DFT results

Calculations on a (11-20)-oriented surface of rhombohedral Sc₂CSe (R3m) (film thickness 7.6 Å) with PBE0 yield a computed band gap of 2.39 eV. Calculations on a (11-20)-oriented surface of rhombohedral CdSnAs₂ (cadmium tin arsenide) (R-3m) (film thickness 8.0 Å) with r²SCAN yield a computed band gap of 0.00 eV. In experiments on bulk CdSnAs2 (I-42d), the band gap is 0.26 eV. Calculations on R8 germanium with GFN1-xTB (tight binding) yield a computed band gap of 0.00 eV. Calculations on a (110)-oriented surface of tetragonal NaRbHI (P4mm) (film thickness 9.2 Å) with HSE06@PBE yield a computed band gap of 4.06 eV.